K2Na2Sm4Nb2O13 (C2/c): theory against experiment

Volume
- calculated, r²SCAN: 14.95 Å³/atom
- experiment: 14.97 Å³/atom (294 K, diffraction)